Computed values

Sb4Si3GeS4 in I-42m was studied in LDA, where its calculated E_gap equals 0.00 eV. CdAl₂Se₄ in I-42m, no. 121 (at the lattice parameters of CuAl₂Se₄) was studied in HSE06, where its calculated E_gap equals 2.87 eV. Experiment gives CdAl2Se4 (I-4) an optical gap of 2.95 eV (assuming a direct transition, at room temperature, by optical transmittance and reflectance, on a single crystal). CsLiSO₄ in F-43m, no. 216 was studied in WC, where its calculated E_gap equals 5.54 eV. Within LDA, GaAlNP in P222₁, no. 17 is found to have a calculated E_gap of 0.00 eV. Within HSE06, Sc₃W₂Se in Immm, no. 71 is found to have a calculated E_gap of 0.00 eV. Within HSE06, alpha-SnS in Pnma (at 4.5 GPa) is found to have a calculated E_gap of 0.80 eV. Experimentally, SnS (orthorhombic (GeS-type, Pnma)) at ambient pressure has a band gap of 1.09 eV (single crystal, 300 K, optical absorption). Ge₂TiF₈ in C2/m, no. 12 was studied in vdW-DF-cx, where its calculated E_gap equals 2.49 eV. Mg₂ScCu₃ in P4/mmm, no. 123 (at the lattice parameters of Mg₂ScPd₃) was studied in SG4, where its calculated E_gap equals 0.00 eV. AgTlGeBr₆ in P312, no. 149 was studied in HSE06, where its calculated E_gap equals 1.65 eV. Be2SnGeAs4 in I-4 was studied in PBEsol, where its calculated E_gap equals 0.55 eV. AgH₂N in P-42₁m, no. 113 was studied in HSEsol, where its calculated E_gap equals 1.22 eV. Within HSE06, Cu₂HfP₂ in P-3m1, no. 164 is found to have a calculated E_gap of 0.00 eV. BaZrN₂ in I-42d, no. 122 was studied in M05-2X, where its calculated E_gap equals 5.67 eV. Experimentally, BaZrN2 (P4/nmm) has a band gap of 1.97 eV (polycrystal, optical absorption edge). Ba₂GaTaO₆ in Fm-3m, no. 225 was studied in DD-r²SCANH, where its calculated E_gap equals 6.38 eV. Within PBEsol, GeSiC₂ in P-4m2, no. 115 (ε_biax = +1.2% in the (001) plane) is found to have a calculated E_gap of 1.50 eV. Mg₂CdZnTe₂Se₂ in Pmm2, no. 25 was studied in r²SCAN0, where its calculated E_gap equals 3.14 eV.